Simulation summary

CdAgCu in Imma, +1% biaxial strain in the (010) plane / MACE-MPA-0 (machine-learned potential) / volume: 18 Å³ per atom
Mn2NiAuSb2 in R3m, +1% biaxial strain in the (0001) plane / PET-OMat-S (machine-learned potential) / volume: 20 Å³ per atom
Cs2SnGeCl6 in Pm / LDA / volume: 31 Å³ per atom
C54-titanium disilicide, +1% biaxial strain in the (001) plane / PBEsol / volume: 14 Å³ per atom [observed: unstrained TiSi2 (Fddd): volume 14.14 Å³/atom (diffraction)]
Ag3NiF6 in Fm-3m / PBE+U / volume: 14 Å³ per atom
hafnium disilicide in Fddd / PET-MAD-S 1.6 (machine-learned potential) / volume: 16 Å³ per atom [observed: HfSi2 (Cmcm): volume 16.23 Å³/atom (diffraction)]
Bi3SbS3Te3 in R3m, +1% uniaxial strain along [1-100] / LDA / volume: 28 Å³ per atom
SbB2N3 in Fmm2 / vdW-DF-cx / volume: 11 Å³ per atom
Mg2SiO4 in P-3m1, +1.5% biaxial strain in the (10-10) plane / PBEsol / volume: 11 Å³ per atom [observed: unstrained Mg2SiO4 (Pnma): volume 10.37 Å³/atom (298 K, diffraction)]
LuCu4Al8 in I4/mmm / r²SCAN / volume: 15 Å³ per atom
ordered Ge0.5Si0.5O2 in Cm, -3% biaxial strain in the (100) plane / PBE / volume: 18 Å³ per atom
Pd5NiGe3 in Amm2 / PET-OMat-S (machine-learned potential) / volume: 15 Å³ per atom
cubic silver oxide / PBEsol / volume: 17 Å³ per atom [observed: volume 17.98 Å³/atom (diffraction)]
GaAl6As6Bi in R3m / PBE / volume: 25 Å³ per atom
ordered Cd0.5Zn0.5Sc2O4 in F-43m / PBEsol / volume: 12 Å³ per atom
Mn2NbVO7 in Ima2 / PBE+U / volume: 12 Å³ per atom
tetragonal perovskite lead titanate, +1.6% biaxial strain in the (001) plane / PET-MAD-S 1.6 (machine-learned potential) / volume: 13 Å³ per atom [observed: unstrained PbTiO3 (P4mm): volume 12.68 Å³/atom (298 K, diffraction)]
Ag2Cu2PCl in P4mm / LDA / volume: 16 Å³ per atom
NiSiC in F-43m / PET-OMat-S (machine-learned potential) / volume: 11 Å³ per atom
BaBrI in F-43m, at 4 GPa / optB88-vdW / volume: 39 Å³ per atom
GaB12C2 in R-3m / PET-OMAD-S (machine-learned potential) / volume: 8 Å³ per atom
ordered Sn0.75Ge0.25O2 in C2/m, +2% biaxial strain in the (001) plane / PBEsol / volume: 12 Å³ per atom
hafnium tetrachloride in C2/c / PET-OMat-S+D3(BJ) (machine-learned potential) / volume: 27 Å³ per atom [observed: HfCl4 (P2/c): volume 27.35 Å³/atom (diffraction)]
BaLa2TiO6 in R32, at 2 GPa / PBE / volume: 18 Å³ per atom